A sheet of GeBiSbSe4 was studied in HSE06@PBE, where its calculated bandgap energy equals 1.2 eV.
FePt₃ (P4/mmm, #123) (at 6 GPa) was studied in GGA-PBEsol, where its calculated bandgap energy equals 0.0 eV.
MgPbO₂ (P4/nmm, #129) was studied in vdW-DF-cx, where its calculated bandgap energy equals 1.6 eV.
Within PBE0@PBE, 6H-SiC (P63mc) (started as P63mc (form 2)) is found to have a calculated bandgap energy of 3.6 eV. In experiments on it, the band gap is 2.9 eV (6H, 300 K, indirect).
Within BLYP, cubic perovskite cesium cadmium chloride is found to have a calculated bandgap energy of 1.3 eV. Experimentally, CsCdCl3 (P63/mmc) has an optical gap of 4.75 eV (optical absorption).
Within DFT-LDA, ScRuGe (P6̄2m, #189) (-2.4% biaxial strain in the (0001) plane) is found to have a calculated bandgap energy of 0.0 eV.
LaYTi₂O₆ (P3m1, #156) (on the lattice of LaYSc2O6) was studied in GGA-PBEsol, where its calculated bandgap energy equals 0.0 eV.
Within HSE06@PBE, tetragonal rubidium dihydrogen phosphate is found to have a calculated bandgap energy of 7.1 eV.